Calculated properties

Formula  Space group  Case  Theory  Remark  Result  measured
tetragonal Ag5Zr  P4/mmm, no. 123  -  DFT (PBEsol)  -  c33 150.3 GPa; c44 61.69 GPa; orientationally averaged unscreened plasma frequency 5.624 eV; ab-plane unscreened plasma frequency 6.029 eV; intraband plasma frequency ωp (E ∥ c) 4.711 eV; direction-averaged ρλ 11.28 10⁻¹⁶ Ω m²  -
cubic LiNiSiY  F-43m, no. 216  -  r2SCAN50  -  calculated direct band gap 3.248 eV  -
KSnFI2  P21/m  -  r2SCAN+D3(BJ)  -  average volume per atom 31.8 Å^3/atom  -
Cu2Ga2Se3S  C2  at 3 GPa  hybrid DFT (HSE06)  -  calculated band-gap energy 1.72 eV  CuGaS0.5Se1.5 (alloy, I-42d) at ambient pressure: band gap 1.87 eV (experimental value quoted from Samanta)
tetragonal BaInMgPt2  I-4m2, no. 119  on the lattice of BaMgPt2Al  DFT (LDA)  -  calculated band-gap energy 0.00 eV  -
orthorhombic GeSn  I2_12_12_1, no. 24  -  GFN1-xTB (tight binding)  -  average volume per atom 28.2 Å^3/atom  -
rhombohedral Ba2STe  R-3m, no. 166  -  DFT (r2SCAN)  -  min. optical phonon freq. at Γ (imag. as negative) 70.36 cm-1; mean phonon thermal conductivity κph at a temperature of 300 K 2.929 W m-1 K-1; κL (⊥ c, 300 K) 2.748 W m-1 K-1; κL along the c axis at 300 K 3.289 W m-1 K-1; lattice thermal conductivity (κxx + κyy + κzz)/3 at 300 K with one isotope per element 2.956 W m-1 K-1  -
rhombohedral B2BaO6Pb  R-3, no. 148  -  v2-sregTM  -  calculated direct band gap 2.773 eV  -
orthorhombic Mo5Ti  Cmmm, no. 65  -  EAM (force field)  -  average volume per atom 15.9 Å^3/atom  -
trigonal MgSe2Te2Zn3  P3m1, no. 156  -3.6% biaxial strain in the (0001) plane  DFT (PBEsol)  -  min. optical phonon freq. at Γ (imag. as negative) 24.52 cm-1  -
HfMnFe6Al4  C2/m  -  DFT (PBEsol)  -  average volume per atom 11.9 Å^3/atom  -
orthorhombic As6BGa3In2  Pmm2, no. 25  -  PBE0+SOC  -  calculated direct band gap 1.295 eV  -
orthorhombic C3NTi4  Cmmm, no. 65  -  DFT (r2SCAN)  -  crystal density 5.036 g/cm3; average nearest-neighbor distance 2.147 Å; lattice parameter a 6.089 Å; unit-cell parameter b 8.599 Å; c 3.042 Å; average distance from the Ti site to its 6 nearest neighbors 2.151 Å  -
orthorhombic BaCaLa2O5  Immm, no. 71  -  DFT (r2SCAN)  -  crystal density 5.715 g/cm3; average nearest-neighbor distance 2.353 Å; lattice parameter a 4.198 Å; unit-cell parameter b 6.099 Å; c 12.14 Å; average distance from the Ca site to its 2 nearest neighbors 2.099 Å  -
Cd2HfSnO6  R3  +3% biaxial strain in the (0001) plane  DFT (r2SCAN)  -  ε(0) 27.3  -
triclinic Ge3HfO12Sr4  P-1, no. 2  -  DFT (r2SCAN)  without LO-TO splitting  highest Γ-point phonon frequency 864 cm-1  -
tetragonal Ba2CdO6W  I4/m, no. 87  at 6 GPa  HSE06+BSE  -  Eb (lowest direct exciton) 0.942 eV; excitation energy of the lowest-lying bright excitonic state 4.159 eV; RI at 589 nm (incl. excitons) 2.235  -
tetragonal silver aluminum selenide  P4_2/m, no. 84  -  evGW0@PBEsol  -  calculated direct band gap 4.349 eV  AgAlSe2 (I-42d): band gap 2.55 eV
Sn8PbSi  I-4  -  hybrid DFT (HSE06)  -  bulk modulus B0 45 GPa  -
cubic Au3Ru  Pm-3m, no. 221  on the lattice of RuPt3  DFT (r2SCAN)  -  calculated band-gap energy 0.00 eV  -
monoclinic Cu3LiO2  P2, no. 3  -  DFT (r2SCAN)  without LO-TO splitting  highest Γ-point phonon frequency 737 cm-1  -
SrCaAu2Zn  Imm2  -  DFT (r2SCAN)  -  crystal density 7.951 g/cm3; average nearest-neighbor distance 2.885 Å; lattice parameter a 4.260 Å; unit-cell parameter b 6.358 Å; c 9.053 Å; average distance from the Au site to its 10 nearest neighbors 3.085 Å  -
Na3TeH  Pm-3m  -  DFT (r2SCAN)  -  min. optical phonon freq. at Γ (imag. as negative) 106.2 cm-1; mean electronic dielectric constant ε∞ 4.211; direction-averaged n(0) 2.052; ne − no 0.000  -
monoclinic Ba2S2Se  C2/m, no. 12  -  PET-OMat-S (machine-learned potential)  -  Debye temperature ΘD from the average sound velocity 198.1 K  -
Lu5TlWO12  P1  -  r2SCAN+D3(BJ)  -  mean electronic dielectric constant ε∞ 4.611; direction-averaged n(0) 2.147  -
cubic barium oxide  F-43m, no. 216  -  AFQMC  -  average volume per atom 25.9 Å^3/atom  -
hexagonal AcCsS2  P6_3/mmc, no. 194  -  DFT (PBEsol)  -  calculated band-gap energy 2.61 eV  -
tetragonal AuMgNNi2  P4/mmm, no. 123  -  hybrid DFT (HSE06)  -  average volume per atom 12.0 Å^3/atom  -
orthorhombic IrRh2W  Cmcm, no. 63  -  DFT (r2SCAN)  -  enthalpy of formation -0.32 eV atom⁻¹  -
WZnAl2  I-4m2  at 15 GPa  MS2  -  calculated band-gap energy 0.00 eV  -
Sn7Si  R3m  -0.75% biaxial strain in the (11-20) plane  DFT (r2SCAN)  -  strain component in the direction normal to (11-20) 0.462 %  -
rhombohedral AsLaSSr  R3m, no. 160  +1.8% shear strain between [11-20] and [0001]  vdW-DF-cx  -  strain energy per atom 1.381 meV atom⁻¹; τ 0.853 GPa  -